Calculated properties

## GaAlO3 (space group Pm-3m)
DFT (PBEsol) results
average volume per atom: 9.6 Å3/atom

## corundum-type In2O3
DFT (PBE) results
average volume per atom: 13.3 Å3/atom
measured: volume 12.61 Å³/atom (diffraction)

## TaCoNiSi2 (space group I-4m2)
DFT (PBEsol) results
average volume per atom: 12.5 Å3/atom

## AuCuCd4Sn4 (space group C2)
DFT (PBEsol) results
average volume per atom: 22.8 Å3/atom

## SrHfO3 (space group P4/mbm), -1.5% biaxial strain in the (110) plane
DFT (PBE) results
average volume per atom: 13.6 Å3/atom

## LiAgNb2O6 (space group R3), +1.2% biaxial strain in the (0001) plane
DFT (PBE) results
average volume per atom: 12.9 Å3/atom

## TiNi2AuZn2 (space group P4mm), -2.4% biaxial strain in the (100) plane
PET-OMAD-S (machine-learned potential) results
average volume per atom: 13.2 Å3/atom

## Th2Ag (space group I4/mcm)
r2SCAN meta-GGA results
average volume per atom: 28.0 Å3/atom
measured: volume 28.06 Å³/atom (diffraction)

## Rh2CuAl5 (space group Pm)
DFT (PBE) results
average volume per atom: 14.4 Å3/atom

## B2 CoGa (space group Pm-3m)
optB86b-vdW results
average volume per atom: 11.6 Å3/atom
measured: volume 11.98 Å³/atom (diffraction)

## ilmenite-type ZnSnO3 (space group R-3), -0.5% biaxial strain in the (10-10) plane
rigid-ion Morse (force field) results
average volume per atom: 11.1 Å3/atom

## Fe2CoNi2 (space group I4mm), -3.6% uniaxial strain along [001]
MEAM (force field) results
average volume per atom: 11.3 Å3/atom

## LiNbS2 (space group P-6m2)
SevenNet-0 (machine-learned potential) results
average volume per atom: 16.0 Å3/atom
measured: LiNbS2 (P63/mmc): volume 15.49 Å³/atom (diffraction)

## AgAuCuSn (space group P3m1), -2% biaxial strain in the (0001) plane
PET-OMAD-S (machine-learned potential) results
average volume per atom: 18.7 Å3/atom

## YReOs2Si2 (space group Cmmm), at 6 GPa
PET-OMAD-S (machine-learned potential) results
average volume per atom: 15.7 Å3/atom

## AuCu2 (space group I4/mmm)
EAM (force field) results
average volume per atom: 13.4 Å3/atom

## NaAs2 (space group Fd-3m)
SevenNet-0 (machine-learned potential) results
average volume per atom: 22.6 Å3/atom

## Na2Nb2O3S3 (space group R3)
DFT (PBE) results
average volume per atom: 17.1 Å3/atom

## Ge7Si3 (space group R3m)
PET-OMat-S (machine-learned potential) results
average volume per atom: 22.7 Å3/atom

## GeS (space group P63mc)
DFT-LDA results
average volume per atom: 23.3 Å3/atom
measured: GeS (Pnma): volume 20.48 Å³/atom (diffraction)

## ZrWO5 (space group C2), Amm2 order
r²SCAN+rVV10 results
average volume per atom: 14.2 Å3/atom

## SnSi5 (space group C2/m), -3% biaxial strain in the (100) plane
GFN1-xTB (tight binding) results
average volume per atom: 22.5 Å3/atom

## YSc2In2N5 (space group P-1)
SevenNet-l3i5 (machine-learned potential) results
average volume per atom: 12.9 Å3/atom

## Hg2STe (space group P-4m2)
r2SCAN meta-GGA results
average volume per atom: 30.6 Å3/atom